First-principles data

## ReOF2, Bi_Re defect in a sheet, site fraction 1/8
SCAN+rVV10 results
ionization energy: 7.1 eV

## Ta3Nb4N7 [P3m1]
PBEsol results
elastic tensor component C33: 824.6 GPa
elastic tensor component C44: 242.2 GPa
VRH Poisson's ratio: 0.219

## NbRhNi(010) [Amm2], 3.6 Å thin film
r²SCAN results
E_surf: 2.5 J/m²

## Zr6RuTe2 [P31m], P substituting for Te, 1 in 6
r²SCAN results
a-axis length: 7.814 Å
unit-cell parameter c: 3.621 Å
⟨d⟩ from the doped site to its 9 NNs: 2.867 Å
per-atom volume change ΔV/V_0: -1.866 %

## TiPdSi [Pnma], Mg_Ti defect, site fraction 1/8
TPSS results
calculated gap between the highest occupied and lowest unoccupied levels: 0.000 eV

## Ba3In2O6 [I4/mmm]
PBEsol+D3 results
calculated largest eigenvalue gap in the neighborhood of the Fermi level: 0.916 eV
calculated gap between the highest occupied and lowest unoccupied levels: 0.916 eV
experiment: band gap 2.8 eV (tetragonal, powder)

## Ti5WZn2(100) [I4/mmm], 9.0 Å thin film
HISS results
mean density of states in a window of roughly ±0.2 eV centred on E_F: 0.756 states/eV per atom

## Ta2MoPd [P4/mmm]
EAM (force field) results
elastic tensor component C44: 93.81 GPa
VRH Poisson's ratio: 0.363
longitudinal sound velocity v_l (polycrystalline): 4.678 km s⁻¹
shear sound speed (polycrystalline): 2.167 km s⁻¹
θ_D from the mean sound velocity: 281.9 K

## L21 FeCo2Ge, Ti_Fe defect, site fraction 1/8
PBEsol results
substitution energy E_sub: -1.2 eV

## SrCaMgPAs [Cmc21], neutral V_As defect, 60 atoms per supercell
rev-vdW-DF2 results
calculated largest eigenvalue gap in the neighborhood of the Fermi level: 0.791 eV
calculated gap between the highest occupied and lowest unoccupied levels: 0.000 eV

## BaPtPd2Ga4 [R-3m], In_Ga defect (13-fold site), site fraction 1/16
PBEsol results
mean density of states in a window of roughly ±0.4 eV centred on E_F: 0.393 states/eV per atom

## Ti5Ru4Rh(101) [P4/mmm], 12.0 Å thin film
optB88-vdW results
electron work function: 3.8 eV

## Mg4IrPtIn2(11-20) [P-6m2], 6.9 Å thin film
PBEsol results
E_surf: 1.1 J/m²

## Sr2Cu3S3O2 [Imm2]
LDA results
mean density of states in a window of roughly ±0.4 eV centred on E_F: 0.495 states/eV per atom

## InCoSb [F-43m], neutral In_Co defect, 24-atom supercell, referenced to the pure elements
HSE06 results
remark: doubtful: it includes the strain energy of another functional's geometry
formation enthalpy: 0.6 eV

## wurtzite HgSe [P63mc]
PET-OMAD-S+D3(BJ) (machine-learned potential) results
G_H: 10.51 GPa
VRH-averaged elastic modulus E: 29.63 GPa
elastic tensor component C11: 68.81 GPa
elastic tensor component C12: 52.68 GPa
elastic tensor component C13: 42.31 GPa
elastic tensor component C33: 84.55 GPa
experiment: HgSe (F-43m): shear modulus 14.8 GPa (isotropic average of measured elastic constants)